| crystal | space group | method | result | measured |
|---|---|---|---|---|
| zircon-type ScAsO4 | I41/amd | DFT (r2SCAN) | magnetic moment 0.0 μB per atom | - |
| tetragonal magnesium arsenide (Mg3As2) | P-4m2 | DFT (r2SCAN) | volume 24 Å³ per atom | Mg3As2 (Pn-3m): volume = 22.70 Å³/atom (diffraction) |
| rhombohedral intermetallic RbCu4Sn2(0001) surface | R-3m | DFT (r2SCAN) | work function 1.2 eV | - |
| cubic silver cadmium telluride (AgCd3Te4) | P-43m | DFT-PBE | density 5.65 g/cm³; energy above competing phases 50 meV/atom; cohesive energy 2.11 eV/atom; states at Fermi level 0.56 per eV per atom | - |
| (110) GaP substrate covered with 3 atomic planes of ZnS followed by Au | - | Our DFT code (PBE) | electron barrier 1.76 eV; log10 of the density of mid-gap states 12.88 per eV and cm²; work of separation 0.899 J/m² | - |
| monoclinic PtRhO2N | P2_1/c | DFT (r2SCAN) | magnetic moment 0.0 μB per atom | - |
| Tl2TiO3 | Cmcm | r2SCAN+rVV10 | density 8.04 g/cm³; energy above competing phases 47 meV/atom; cohesive energy 5.07 eV/atom | - |
| MoTe2 grown at 650 °C (anion share 0.3) with Nb at a doping level of 10^20.52 cm⁻³ | - | Our DFT code (r2SCAN) | log10 of the holes per cm³ 20.52; acceptor level 0.0649 eV; log10 of the solubility per cm³ 20.89; supersaturation -0.151 eV | - |
| Se-doped Al39Ga9N48 under −2% strain | - | VASP (PBEsol, Makov-Payne) | (+/−) depth -0.187 eV; correlation energy U 0.479 eV; optical ionisation energy 0.630 eV | - |
| gamma-BiB3O6 | P21/c | hybrid DFT (HSE06) | calculated band gap 4.9 eV | BiB3O6 (C2): band gap = 4.55 eV (single crystal) |
| monoclinic dysprosium nickel boride (Dy3Ni19B10) | C2/m | DFT (r2SCAN) | density 8.79 g/cm³; energy above competing phases 6 meV/atom; states at Fermi level 0.52 per eV per atom | - |
| hexagonal intermetallic LiBaRh4 | P-6m2 | DFT (r2SCAN) | formation energy -0.1 eV per atom | - |